DFT results

compound & symmetry & system & theory & remark & V/N [A^3/atom] & observed \\
\hline
CoNi3Si8 (cobalt nickel silicide) & C2/m, no. 12 & biaxially strained by -1% in the (100) plane & GFN1-xTB (tight binding) & - & 14 & - \\
La2Lu2N3F3 & Pm, no. 6 & biaxially strained by -1% in the (001) plane & GGA-PBEsol & - & 15 & - \\
α-NaAlO2 & R-3m, no. 166 & biaxially strained by -1.2% in the (0001) plane & GGA-PBE & - & 10 & - \\
ordered InP0.375As0.25Sb0.375 & P3m1, no. 156 & - & PET-MAD-S 1.6 (machine-learned potential) & - & 30 & - \\
Sc2Hf2O5Se2 & I4/mmm, no. 139 & at a pressure of 4 GPa & r²SCAN & - & 16 & - \\
ordered In0.75Al0.25P & P-4m2, no. 115 & - & LDA & - & 24 & - \\
intermetallic TmLa & P-6m2, no. 187 & - & GGA-PBE & - & 36 & - \\
ordered Hf0.5Ti0.5C & Cmmm, no. 65 & - & GGA-PBEsol & - & 12 & - \\
GaAlNP & R3m, no. 160 & at a pressure of 8 GPa & GGA-PBE & - & 15 & - \\
ordered Si0.5Ge0.5 & P3m1, no. 156 & - & GGA-PBE & - & 22 & - \\
TiMoSe4 (titanium molybdenum selenide) & P-6m2, no. 187 & uniaxial strain ε = +1.5% along [0001] & GFN1-xTB (tight binding) & doubtful: it relaxed to a cell whose proportions differ from the given one's by over 8% & 20 & - \\
GeSiN2O & Cm, no. 8 & biaxially strained by +3% in the (001) plane & PET-OMat-S (machine-learned potential) & - & 14 & - \\
ScAlO3 (scandium aluminum oxide) & R32, no. 155 & uniaxial strain ε = +2% along [0001] & PET-OMAD-S+D3(BJ) (machine-learned potential) & - & 10 & unstrained ScAlO3 (Pnma): volume = 9.30 Å³/atom (293 K, diffraction) \\
Hf2Nb2CrC5 (hafnium niobium chromium carbide) & R3m, no. 160 & - & SevenNet-l3i5 (machine-learned potential) & - & 11 & - \\
ordered Hf0.6Zr0.4N & R-3m, no. 166 & biaxially strained by -1.5% in the (0001) plane & GGA-PBE & - & 12 & - \\
CuAu-ordered In0.5Ga0.5Sb & - & biaxially strained by -0.5% in the (001) plane & PBE+D3(BJ) & - & 32 & - \\
fluorite-type CoSi2 & Fm-3m, no. 225 & at a pressure of 3 GPa & LAK & - & 13 & CoSi2 (Fm-3m) at ambient pressure: volume = 12.87 Å³/atom (diffraction) \\
Hf3ZrO8 & Amm2 & - & r²SCAN & - & 11 & - \\
NaLiB2O4 & I-4 & at 4.5 GPa & PET-MAD-S 1.6 (machine-learned potential) & - & 8 & - \\
intermetallic NbAg & P4/nmm, no. 129 & biaxially strained by +1% in the (001) plane & GGA-PBE & - & 19 & - \\
AlSc3O6 & R3 & - & MACE-MPA-0 (machine-learned potential) & - & 11 & - \\
V3Zn2C (vanadium zinc carbide) & P4132, no. 213 & - & GGA-PBE & - & 12 & - \\
Ge2Sb2Te5 & Cm, no. 8 & biaxially strained by +2.4% in the (100) plane & PET-OMAD-S (machine-learned potential) & - & 31 & - \\
h-BN & P63/mmc & +1.5% uniaxial strain along [0001] & rev-vdW-DF2 & - & 9 & unstrained BN (P63/mmc): volume = 9.04 Å³/atom (diffraction) \\